DFT results

In experiments on Fe3GeTe2 (P63/mmc), the saturation moment per atom is 0.7391 μB (2 K, vibrating-sample magnetometry). r2SCAN+rVV10 predicts that Fe3GeTe2 (FGT) in No. 194 has a net spin moment of 1.16 μ_B/atom.

r²SCAN predicts that CaBeH4 in No. 88 has a net spin moment of 0.00 μ_B/atom.

r²SCAN gives Cs2Pt3CdTl4 in No. 166 a net spin moment of 0.00 μ_B/atom.

r2SCAN+rVV10 gives RbCoS2 in No. 166 a net spin moment of 0.00 μ_B/atom.

r²SCAN predicts that LiCaPtBi in No. 216 has a net spin moment of 0.00 μ_B/atom.

rev-vdW-DF2 gives Cs2S (caesium sulphide) in No. 166 a net spin moment of 0.00 μ_B/atom.

r²SCAN predicts that LaCu4Al8 in No. 139 has a net spin moment of 0.00 μ_B/atom.

PBEsol predicts that NdZnAsO in No. 166 (remark: 4f moments left out) has a net spin moment of 0.00 μ_B/atom.

PBE gives ThPa3 in No. 221 a net spin moment of 0.00 μ_B/atom.

r2SCAN+rVV10 gives LaPt in No. 221 a net spin moment of 0.00 μ_B/atom.

r²SCAN predicts that DyTaO4 in P2/c (remark: 4f moments left out) has a net spin moment of 0.00 μ_B/atom.

r2SCAN+D4 predicts that ThTeO4 in No. 60 has a net spin moment of 0.00 μ_B/atom.

r2SCAN+rVV10 predicts that Ca25Mg2O27 in No. 166 has a net spin moment of 0.00 μ_B/atom.

r²SCAN predicts that Ti5Mn10Al27Pb5 in No. 99 (remark: the magnetic order is undecided) has a net spin moment of 0.12 μ_B/atom.

r²SCAN gives RaCaSbH in No. 129 a net spin moment of 0.00 μ_B/atom.

r2SCAN+rVV10 predicts that BaScInSe4 in No. 62 has a net spin moment of 0.00 μ_B/atom.